First-principles data

RPBE gives spinel LiTi2O4 (No. 227) a unit-cell edge length a of 8.523 Å. When it is measured, a = 8.405 Å (spinel, powder X-ray diffraction).